First-principles data

L10 PdPt in P4/mmm was studied in DFT (PBE), where its cell volume per atom equals 15 Å³/atom.

Within PET-OMat-S (machine-learned potential), PtSeTe in P3m1 is found to have a cell volume per atom of 24 Å³/atom.

Within DFT (PBE), Co2Cu2Al in I4/mmm is found to have a cell volume per atom of 12 Å³/atom.

Cs4GeI12Sn in R-3m was studied in DFT (r2SCAN), where its cell volume per atom equals 45 Å³/atom.

MoO8SnV2 in Immm was studied in DFT (LDA), where its cell volume per atom equals 11 Å³/atom.

Mo3N4Ta3 in P4mm was studied in DFT (PBE), where its cell volume per atom equals 12 Å³/atom.

Within DFT (PBE), Ge3Si in P-4m2 is found to have a cell volume per atom of 23 Å³/atom.

In the lab, Bi2S3 (Pnma) shows a volume of 24.91 Å³/atom (diffraction). Within PBE+D3(BJ), Bi2S3 in C2/m is found to have a cell volume per atom of 25 Å³/atom.